First-principles data

* InY₃Te₆ (No. 160): r²SCAN+D3(BJ) calculated E_gap 0.6 eV
* Co₆Ti₄ScMg (No. 139), at 15 GPa: PBEsol unit-cell edge length a 4.057 Å, lattice constant c 17.62 Å, density 7.033 g cm⁻³, average nearest-neighbor distance 2.452 Å, smallest first-neighbour distance of cobalt 2.397 Å, maximum distance from Co to its first-shell neighbors 2.869 Å
* In2SnAs (P63/mmc): HSE06 formation enthalpy 0.0 eV per atom
* MgMnO2 (P21/m), +2.25% shear strain between [100] and [010]: PBEsol (remark: doubtful: two programs disagree under PBEsol) harmonic mean of the directional hole effective masses 5.640 m_e
* WYF₆ (No. 225), +1% biaxial strain in (001), no Poisson relaxation: SCAN+rVV10 calculated E_gap 0.0 eV
* W₂MoHfSi₄ (No. 47): PBEsol formation enthalpy -0.1 eV per atom
* ScGaB2O6 (R-3), on the lattice of LuScB2O6: PBEsol harmonic mean of the directional hole effective masses 2.141 m_e
* GaIr₄Mn₃ (No. 47), -1.6% equibiaxial strain in (001): PBEsol (remark: doubtful) unit-cell edge length a 3.507 Å, lattice constant b 3.787 Å, lattice constant c 7.815 Å, density 16.05 g cm⁻³, average nearest-neighbor distance 2.578 Å, smallest first-neighbour distance of gallium 2.581 Å
* sodium hexachloropalladate(IV) (No. 148): r²SCAN-L electron effective mass m* 1.93 m_e
* RbCu4Bi3 (P4/mmm): SevenNet-l3i5 (machine-learned potential) formation enthalpy 0.1 eV per atom
* Ga4Al4Se7S (P3m1): PET-MAD-S 1.6+D3(BJ) (machine-learned potential) average volume per atom 24 Å^3/atom
* Co₃Mo₂Si Laves phase: PET-OMat-S (machine-learned potential) bulk modulus 232 GPa
* AgBr₃ (No. 166): r²SCAN unit-cell edge length a 4.233 Å, lattice constant c 24.24 Å, density 4.604 g cm⁻³, average nearest-neighbor distance 2.641 Å
* V2O5 (Pbam), +1.5% shear strain between [010] and [001]: r²SCAN calculated smallest valence-to-conduction band gap at the same k-point 1.585 eV [experimental value: unstrained V2O5 (Pmmn): smallest direct gap 2.3 eV (powder, diffuse reflectance)]
* krypton (No. 229): HSE06+D3 calculated E_gap 8.6 eV [experimental value: Kr (solid, Fm-3m): band gap 11.62 eV (4.2 K, exciton absorption series limit)]
* Co2Ni3Al4 (Pmmm): r²SCAN calculated E_gap 0.0 eV
* Al₄Pd₅Mg (No. 123), -3% biaxial strain in (100), no Poisson relaxation: PBEsol (remark: doubtful) total energy per atom referenced to zero strain 27.37 meV per atom
* Zn₃Mg₂S₄Se (No. 44): r²SCAN formation enthalpy -1.2 eV per atom
* C₈H₂₄N₆NiO₄ (No. 2): HSE06 maximum spin magnetic moment on a single atom 1.679 Bohr magnetons
* InZr₃ (No. 194): MACE-MPA-0 (machine-learned potential) elastic tensor component C44 44.67 GPa, Poisson's ratio from the Hill-averaged bulk and shear moduli 0.336, polycrystalline longitudinal sound velocity 4.511 km s⁻¹, transverse wave speed cT in a polycrystalline solid 2.240 km s⁻¹, Debye temperature derived from elastic moduli 265.1 K
* GeGaBiSe (No. 156): BLYP+D3 (remark: doubtful: it relaxed to a cell whose proportions differ from the given one's by over 8%) average volume per atom 30 Å^3/atom
* HfBaN₂O₈ (No. 147): DD-r²SCANH calculated smallest valence-to-conduction band gap at the same k-point 7.503 eV
* Fe9Al2Ga (C2/m), C2/m order: PBEsol+DMFT largest long-lived d-shell local moment in the paramagnetic state 2.227 Bohr magnetons, largest instantaneous d-shell magnetic moment 2.548 Bohr magnetons
* Sn₃Se₅Te (No. 8): rev-vdW-DF2 mean bond length between the Sn site and its 6 nearest neighbours 2.900 Å